Computed values

DFT-PBEsol gives tetragonal TiBaO3 in P4mm (under biaxial strain of +1% in the (100) plane, other dimensions fixed) (remark: without LO-TO splitting) an ω_max(Γ) of 531 cm-1. As measured, unstrained TiBaO3 (tetragonal perovskite, P4mm) has a highest zone-centre phonon of 520 cm⁻¹ (powder, 300 K, Raman spectroscopy).
PET-OMAD-S (machine-learned potential) gives Nb5TiN6 in Cmmm (remark: without LO-TO splitting) an ω_max(Γ) of 613 cm-1.
MACE-MPA-0+D3(BJ) (machine-learned potential) predicts that BiTeCl in P63mc (remark: without LO-TO splitting) has an ω_max(Γ) of 215 cm-1.
DFT-PBEsol predicts that BiAsO4 in I-4 (external pressure of 1 GPa) (remark: without LO-TO splitting) has an ω_max(Γ) of 805 cm-1.